formula; space group; system; method; remark; result; expt.
L12 Pd3Fe; Pm-3m, #221; -; AM05; -; net moment 1.1 μB/atom; saturation moment per atom 1.1 μB (Cu3Au type, atomically ordered, low temperature)
CoBi; P6_3/mmc, #194; -; AM05; -; lowest optical phonon at the zone centre (negative if imaginary) 111.2 cm⁻¹; -
LiCo2GaO4; C2/m, #12; under 8 GPa; PBEsol; -; "lattice constant a 10.72 Å; lattice constant b 2.776 Å; lattice constant c 5.027 Å; density 6.106 g/cm³; mean distance to the nearest neighbour 1.918 Å; shortest distance from Ga to its first shell of neighbours 2.077 Å"; -
titanium; P6/mmm, #191; under 4 GPa; PBE; -; volume 17 Å³/atom; Ti (P63/mmc) at ambient pressure: volume 17.66 Å³/atom (diffraction)
ordered WSe1.5Te0.5; Cm, #8; -; optB88-vdW; -; energy of formation -0.4 eV/atom; -
rock salt germanium selenide; -; -; rev-vdW-DF2; -; energy of formation -0.3 eV/atom; GeSe (Pnma): formation enthalpy -50.3 kJ/mol (298.15 K)
ZrTaSi4; P2, #3; -; MACE-MPA-0 (machine-learned potential); -; energy of formation -0.5 eV/atom; -
nickel; -; -; PBE; -; elastic Debye temperature 483.8 K; Debye temperature 450 K (calorimetric, low-temperature limit)
SnBi2Te4; -; sheet; PET-MAD-S 1.6 (machine-learned potential); -; lowest optical phonon at the zone centre (negative if imaginary) 25.64 cm⁻¹; -
Li2Mn3TaO8; R-3m; -; PBE+U; -; largest spin moment on one atom 3.880 μB; -
Pb3HfTi2O9; Pm, #6; -; PBEsol; -; computed smallest direct gap 2.183 eV; -
InCu7O4; C2/m; -; r2SCAN; -; volume 14 Å³/atom; -
Ti2RuCu; P4mm; -; LAK; -; "density of states within about 0.2 eV of the Fermi level 0.835 states/eV per atom; mean Fermi velocity 2.875 10⁵ m/s"; -
ordered Hg0.5Zn0.5S; P3m1, #156; -; GW (G0W0@PBE); -; computed smallest direct gap 1.059 eV; -
V6PtPd; P4/mmm; +1% biaxial strain in the (001) plane; PBE; -; "density of states within about 0.2 eV of the Fermi level 1.347 states/eV per atom; energy relative to the unstrained cell 1.677 meV/atom; mean in-plane stress, positive in tension 1.815 GPa"; -
cubic double perovskite Ba2ScTaO6; -; -; HSE03; -; computed smallest direct gap 4.375 eV; band gap 4.66 eV (powder, diffuse reflectance)
HfTiSi2C4; P3m1, #156; -; vdW-DF-cx; -; volume 12 Å³/atom; -
In3GaSe2S2; R3m, #160; +2.4% (0001) biaxial strain; MACE-MPA-0+D3(BJ) (machine-learned potential); -; "energy relative to the unstrained cell 9.472 meV/atom; mean in-plane stress, positive in tension 2.214 GPa"; -
BiSbSeTe2; -; 2D sheet; r²SCAN+D3(BJ); doubtful; electron affinity 4.1 eV; -
Ba4ScSbTa2O12; P4/mmm, #123; uniaxial strain ε = +2% along [110]; PBEsol; -; volume 14 Å³/atom; -
MgSn3; P6_3/mmc, #194; -; r2SCAN; doubtful: the k-mesh, or the interpolation on it, may be too coarse; density of states within about 0.2 eV of the Fermi level 0.515 states/eV per atom; -
GeAsSe; -; sheet, +2% uniaxial strain in its plane, at right angles to a shortest lattice vector; HSE06@PBE; -; computed smallest direct gap 2.504 eV; -
AgCu2Sn; F-43m, #216; -; LDA; -; energy of formation 0.1 eV/atom; -
AlSn; P-6m2, #187; uniaxial strain ε = -4.5% along [0001]; PBE; -; "lattice constant a 4.319 Å; lattice constant c 3.074 Å; density 4.872 g/cm³; mean distance to the nearest neighbour 2.929 Å; shortest distance from Al to its first shell of neighbours 2.929 Å; longest distance from Al to its first shell of neighbours 3.074 Å"; -
MoWCO; P3m1, #156; -; PET-OMAD-S (machine-learned potential); -; lowest optical phonon at the zone centre (negative if imaginary) 69.03 cm⁻¹; -
Mn3AlC; Pm-3m, #221; under 10 GPa; r2SCAN; -; "density of states within about 0.2 eV of the Fermi level 0.604 states/eV per atom; spin polarisation near the Fermi level -31.50 %; largest spin moment on one atom 3.000 μB"; Mn3AlC (perovskite type, Pm-3m) at ambient pressure: ordered moment 1.25 μB (for Mn)
K2NaAsCl6; Fm-3m; at 1 GPa; r²SCAN+D3(BJ); -; mean electron mass 0.54 m_e; -
TaNbO5; Pmn2_1, #31; -1.5% (010) biaxial strain; PBEsol; -; "energy relative to the unstrained cell 9.377 meV/atom; mean in-plane stress, positive in tension -6.864 GPa"; -
manganese phosphorus trisulfide; C2/m, #12; -; r2SCAN; doubtful: it includes the strain energy of another functional's geometry; energy of formation -0.7 eV/atom; -
MnFeCo3Ni3; P4mm, #99; -; MEAM (force field); -; "shear modulus (Hill average) 79.19 GPa; Young's modulus (Hill average) 208.6 GPa; elastic constant C11 266.1 GPa; elastic constant C12 151.2 GPa; elastic constant C13 150.3 GPa; elastic constant C33 272.7 GPa"; -
CoAu2Ag; Pmm2; -; LDA; -; net moment 0.4 μB/atom; -
NbTi2Si2Ge; P2/m, #10; +3% (001) biaxial strain; PET-MAD-S 1.6 (machine-learned potential); -; volume 16 Å³/atom; -